Calculated properties

rVV10 run on B32 InLi finished: unit cell dimension a = 6.944 Å [expt.: a = 6.786 Å (NaTl type, 300 K)]
BEEF-vdW run on cooperite (PtS) finished: average volume per atom = 19.3 Å3/atom [expt.: volume 18.36 Å³/atom (diffraction)]
r2SCAN+D3 run on NiLiPO4 in Pnma finished: ΔHf = -2.20 eV atom⁻¹
LAK run on chalcopyrite GaCuSe2, with r2SCAN cell and atomic positions finished: calculated smallest direct gap = 0.91 eV [expt.: band gap 1.67 eV (chalcopyrite, direct)]